DFT results

Within HSE06, the zinc beryllium telluride ZnBe₂Te₃ (space group Imm2) is found to have a calculated energy band gap of 2.7 eV.
Sb₂TeSe₂ (space group R3m) was studied in r2SCAN+rVV10, where its calculated energy band gap equals 0.6 eV.
Within HSE06, Y2GaS (space group Cmcm) is found to have a calculated energy band gap of 0.0 eV.
Within HSE06, perovskite magnesium metagermanate (space group Pnma) is found to have a calculated energy band gap of 5.0 eV. Measurements on MgGeO3 (Pbca) find an optical gap of 5.68 eV (polycrystal, 295 K, diffuse reflectance).
Within G0W0 with spin-orbit coupling, ordered In₀.₂₅Al₀.₇₅Te (space group P6₃mc) is found to have a calculated energy band gap of 2.0 eV.
Within HSE06, Ag₂Tl₂GeTe₄ (space group P2/c) is found to have a calculated energy band gap of 0.0 eV.
the gadolinium tantalum oxide GdTa₃O₉ (space group P2₁/m) was studied in HSE06, where its calculated energy band gap equals 4.9 eV.
Within GW (G0W0 from r2SCAN), Al₅C₃N (space group P6₃/mmc) is found to have a calculated energy band gap of 2.6 eV. In experiments on Al5C3N (alloy, P63/mmc), the band gap is 2.2 eV.